(001) Mg8Ga surface [I4/mmm, #139], t_film = 4.4 Å by SOGGA => work function φ 3.50 eV
(100) LaRhPdSi2 surface [I-4m2, #119], t_film = 6.2 Å by AM05 => work function φ 3.48 eV
BaMg2Au, slab cut parallel to the (001) plane, ~13 Å thick, indexed on the ordered crystal's axes, outermost Mg replaced by Cd by GGA-PBEsol => work function φ 3.45 eV
Pd3NiCu2 [P4/mmm], (110) surface, 6.2 Å film by rev-vdW-DF2+SOC => work function φ 5.25 eV
(11-20) HfZrNb2N4 surface [P3m1, #156], t_film = 7.6 Å by HSEsol => work function φ 3.90 eV
(010) NbCo6Al5 surface [Cmmm, #65], t_film = 18.3 Å by vdW-DF2 (remark: doubtful) => work function φ 4.72 eV
Fe2Ga2S5 [P63/mmc, #194], 2D sheet, 1L nanosheet by LDA (remark: not the ground state) => work function φ 4.28 eV
(110) ZrTaIr2 surface [P4/mmm, #123], t_film = 4.2 Å by HSE06 => work function φ 4.05 eV
In7GaSe8, neutral vacant In site (VIn) (site 3 of 3) in a sheet, periodic cell with 32 atoms by r²SCAN (remark: doubtful) => work function φ 5.92 eV
Y2Pt [Pnma], (001) surface, 4.4 Å film by HSE06 => work function φ 2.52 eV
(010) Ru3NiAl6 surface [Amm2, #38], t_film = 4.3 Å by HSE06 => work function φ 4.64 eV
Hf2N [Pnnm], (001) surface, 4.8 Å film by r²SCAN => work function φ 3.51 eV
(110) CaY2Cu surface [P4/mmm, #123], t_film = 9.9 Å by HSE06 => work function φ 2.94 eV
NiAgSe3, slab cut parallel to the (010) plane, approximately 12 Å thick, indexed in the unit cell of the ordered structure by HSE06 => work function φ 5.21 eV
(100) CaPd2InGa surface [P4/nmm, #129], t_film = 4.3 Å by MS-B86bl (remark: doubtful) => work function φ 3.68 eV
(100) LaNiGeN surface [P4/nmm, #129], t_film = 5.7 Å by r²SCAN => work function φ 2.94 eV
(100) U2Ir2Sn surface [P4/mbm, #127], t_film = 3.8 Å by PBEsol+SOC => work function φ 3.58 eV
(100) MgNiP surface [P4/nmm, #129], t_film = 5.6 Å by LDA => work function φ 4.42 eV
(0001) D024 TiPt3 surface [P63/mmc, #194], t_film = 11.2 Å by r²SCAN => work function φ 5.27 eV; vs measured: TiPt3 (Pm-3m): work function 5.02 eV (single crystal, (111) face, ultraviolet photoelectron spectroscopy)
(101) SrMg4 surface [I4/m, #87], t_film = 12.8 Å by HISS => work function φ 3.48 eV
(100) LaPdGaAl2 surface [Imm2, #44], t_film = 8.6 Å by GGA-PBEsol => work function φ 3.92 eV
(010) Mo3CoNi2Si3 surface [Imm2, #44], t_film = 6.1 Å by r²SCAN => work function φ 4.76 eV
(0001) Pt7Ag2 surface [P-31m, #162], t_film = 20.7 Å by HSEsol => work function φ 5.84 eV
Ti4SnBiN2 [P-6m2], (11-20) surface, 8.0 Å film by GGA-PBEsol => work function φ 3.81 eV